Simulation summary

Task: estimate the r²SCAN result for rhombohedral V2GaN (space group R3m, rhombohedral).
Answer: mean atomic volume 11.5 Å^3/atom

Q: What does r²SCAN give for hexagonal Ta3AsS3 (space group P63/m, hexagonal)?
A: The mean atomic volume is 19.9 Å^3/atom.

Q: What does r2SCAN+rVV10 give for triclinic Cs8CmO6 (space group P-1, triclinic)?
A: The mean atomic volume is 27.2 Å^3/atom.

Task: estimate the r²SCAN result for triclinic LiMg(SO4)F (space group P-1, triclinic).
Answer: mean atomic volume 10.9 Å^3/atom

Q: What does r²SCAN give for tetragonal USnO (space group P4/nmm, tetragonal)?
A: The mean atomic volume is 21.0 Å^3/atom.

Task: estimate the r2SCAN+U result for trigonal NaTlNpCl6 (space group P-31c, trigonal).
Answer: mean atomic volume 32.7 Å^3/atom

Task: estimate the r²SCAN result for trigonal TiV3Al2C2 (space group P3m1, trigonal).
Answer: mean atomic volume 12.3 Å^3/atom

Task: estimate the r2SCAN+rVV10 result for Er5Sb3 (space group P63/mcm).
Answer: mean atomic volume 26.0 Å^3/atom
When Er5Sb3 (Pnma) is measured, the volume is 26.66 Å³/atom (diffraction).